hexagonal Gd2FeNi3 [P63/mmc]
functional: PBE+U
enthalpy of formation: -0.25 eV/atom

SnPtS4 [P3m1]
functional: r2SCAN+D3(BJ)
remark: without LO-TO splitting
top zone-centre optical mode: 366 cm⁻¹

alpha-silver antimony sulfide [C2/c], +0.75% [001] uniaxial strain
functional: r2SCAN
cell length a: 12.76 Å
cell length b: 4.599 Å
unit cell dimension c: 13.36 Å
crystal density: 5.035 g/cm³
mean nearest-neighbour (NN) spacing: 2.456 Å
shortest Ag nearest-neighbour distance: 2.390 Å
observed: AgSbS2 (C2/c): a = 12.859, c = 13.227 Å (295 K, powder XRD, on the paper's own axes); unstrained AgSbS2 (miargyrite, C2/c): density = 5.2 g/cm³

orthorhombic SiGeN2F2 [Cmmm], at 4.5 GPa
functional: HSE06@PBE
calculated band-gap energy: 2.84 eV

tetragonal ditungsten nitride [P42/mnm]
functional: PBE
average DOS within approximately ±0.2 eV of the Fermi level: 0.621 states/eV per atom

In2AlN3 [Immm]
functional: CHGNet 0.3.0 (machine-learned potential)
atomic volume: 11.6 A^3/atom

orthorhombic Na2Li3MnO4 [Aea2]
functional: PBE+U
cell length a: 4.930 Å
cell length b: 9.290 Å
unit cell dimension c: 10.41 Å

rutile tin dioxide [P42/mnm]
functional: PBE
K0: 171 GPa
observed: bulk modulus = 200 GPa (cassiterite, isothermal)

antiperovskite Mn3InC [Pm-3m]
functional: r2SCAN+rVV10
remark: doubtful
atomic volume: 13.4 A^3/atom

B2 CoFe [Pm-3m]
functional: PBE
⟨vF⟩: 3.432 10⁵ m/s
spin polarization ratio near the Fermi energy: -61.56 %
maximum local spin moment: 2.771 μ_B
orientationally averaged unscreened plasma frequency: 6.382 eV
ρ0λ averaged over transport directions: 7.587 10⁻¹⁶ Ω m²
observed: ordered moment = 2.9 μB (for Fe)

monoclinic Mg4ZnCdO6 [Pm], (001) biaxial strain, ε = -1%
functional: PBE0
calculated Eg (direct): 4.957 eV

CsCl-type thallium bromide [Pm-3m]
functional: B3LYP
calculated Eg (direct): 2.794 eV
observed: smallest direct gap = 3.02 eV (CsCl structure, 4.2 K, X6+ to X6-)

tetragonal MoHfCN [P4/mmm]
functional: PBEsol
average DOS within approximately ±0.2 eV of the Fermi level: 0.594 states/eV per atom
⟨vF⟩: 5.382 10⁵ m/s

hexagonal PtZn [P63/mmc]
functional: PBEsol
remark: doubtful
average DOS within approximately ±0.2 eV of the Fermi level: 0.264 states/eV per atom

MoP [P63/mmc], -1.5% uniaxial strain along [1-100]
functional: PBEsol
remark: doubtful
density of states at the Fermi level: 0.437 states/eV per atom

monoclinic Al6PAs3Sb2 [Cm], at 8 GPa
functional: PBE
hole effective mass (harmonic mean over directions): 0.341 mₑ

tetragonal Mg2CdZnO4 [P4mm]
functional: SevenNet-l3i5 (machine-learned potential)
elastic stiffness c44: 58.38 GPa
Voigt-Reuss-Hill Poisson ratio ν_VRH: 0.339
polycrystalline longitudinal elastic wave velocity vl: 5.923 km/s
S-wave velocity of the polycrystalline material: 2.926 km/s
Debye temperature ΘD from the average sound velocity: 439.1 K

LaCuOSe [P4/nmm]
functional: MACE-MPA-0 (machine-learned potential)
atomic volume: 18.4 A^3/atom
observed: volume = 18.19 Å³/atom (diffraction)

tetragonal Rb2PbCdCl6 [P4/mmm], at 3 GPa
functional: HSE06@PBE
calculated Eg (direct): 2.573 eV

orthorhombic InGaAlSb3 [Imm2], -1% [001] uniaxial strain
functional: HSE06@PBE
calculated Eg (direct): 0.853 eV

orthorhombic RbVNiO6 [Imma]
functional: LDA
crystal density: 4.440 g/cm³
mean nearest-neighbour (NN) spacing: 1.930 Å
cell length a: 6.565 Å
cell length b: 6.922 Å
mean bond length between the Ni site and its 6 nearest neighbours: 1.808 Å

monoclinic ordered Zn0.25Cd0.75S [Pm], P1-ordered, unlike-pair fraction 42%
functional: HSE06
calculated band-gap energy: 2.35 eV

monoclinic Ag2TaNbO6 [C2]
functional: r2SCAN
atomic volume: 15.9 A^3/atom

tetragonal Sc2V2GeSi [P4mm], +2% [100] uniaxial strain
functional: PBEsol
magnetic moment per atom: 0.09 Bohr magnetons per atom